First-principles data

honeycomb lithium iridate
functional: vdW-DF3-opt2
theoretical band gap: 0.00 eV
observed: band gap 0.34 eV (optical conductivity onset)

orthorhombic calcium tantalum oxynitride in Pmc21, no. 26
functional: B3LYP
lattice constant a: 7.843 Å
lattice constant b: 5.604 Å
lattice constant c: 5.730 Å

orthorhombic neodymium orthoferrite in Pnma, no. 62
functional: PBE
lattice constant a: 5.695 Å
lattice constant b: 7.795 Å
lattice constant c: 5.455 Å
observed: a = 5.579 Å (polycrystal, 295 K, powder XRD, on the paper's own axes)

Ba2CoWO6 in Fm-3m
functional: revPBE
static dielectric constant: 35.8
observed: Ba(Co0.5W0.5)O3 (alloy, Fm-3m): static permittivity 19 (ceramic, microwave frequency)

orthorhombic tetraindium tritelluride in Pnnm, no. 58
functional: r²SCAN+D3
formation energy: -0.38 eV per atom
observed: formation enthalpy -235.5 kJ/mol, or -0.3487 eV/atom (powder, 298.15 K, bomb calorimetry of the reaction with Te to InTe)

goslarite (ZnSO4·7H2O)
functional: PBE
formation energy: -1.12 eV per atom
observed: formation enthalpy -3078.6 kJ/mol for ZnSO4(H2O)7 (rhombic, 298 K)

MgCr2O4 in Fd-3m
functional: AM05
remark: in its own antiferromagnetic order
net magnetic moment: 0.00 μB per atom

cuprostibite (dicopper antimonide)
functional: MS2
lattice constant a: 3.955 Å
lattice constant c: 6.050 Å
observed: a = 3.99, c = 6.09 Å (Cu2Sb type)

paraelectric SbSI in Pnma, on the r2SCAN+rVV10 structure
functional: HSE06
theoretical band gap: 2.26 eV
observed: optical gap 1.95 eV (paraelectric, 300 K, optical absorption edge)

SrIn2As2 in P63/mmc
functional: BEEF-vdW
formation energy: -0.62 eV per atom

alpha-tungsten disilicide
functional: PBE
volume: 13.7 Å³ per atom
observed: volume 13.48 Å³/atom (diffraction)

theta-Fe4Al13 in C2/m
functional: r²SCAN
longitudinal speed of sound: 7.80 km/s
transverse speed of sound: 4.65 km/s
Debye temperature: 633 K